Simulation summary

crystal  symmetry  system  experimental value  theory  remark  result
rock-salt VN  Fm-3m  -  -  PBE  -  density of states N(E) averaged over approximately E_F ± 0.2 eV 0.868 states/eV per atom
wurtzite InSb  P6_3mc  biaxially strained by -1.6% in the (0001) plane  unstrained InSb (F-43m): volume = 34.12 Å³/atom (diffraction)  MACE-MPA-0+D3(BJ) (machine-learned potential)  -  volume 34 Å³/atom
RuCoAl  I4mm  -  -  LDA  -  calculated band gap 0.0 eV
Pb2ScNbO6  P4/mmm  -  -  SevenNet-0+D3(BJ) (machine-learned potential)  without LO-TO splitting  highest phonon wavenumber at q = 0 (without LO–TO splitting) 735 1/cm
Si3C  P3m1  biaxially strained by +1.6% in the (0001) plane  -  GFN1-xTB (tight binding)  -  volume 17 Å³/atom
AlNO4  P3221  -  -  PBE+D3(BJ)  doubtful  hole effective mass m_h* harmonically averaged over directions 6.589 m0
CdBe3SeTe3  Pmm2  -  -  PBEsol  doubtful  conduction-band effective mass 0.37 m0
ordered Hf0.5Ti0.5N  P4/mmm  -0.8% [110] uniaxial strain  -  PET-OMat-S (machine-learned potential)  -  lowest Γ-point phonon frequency excluding acoustic modes (imaginary reported as negative) 192.5 1/cm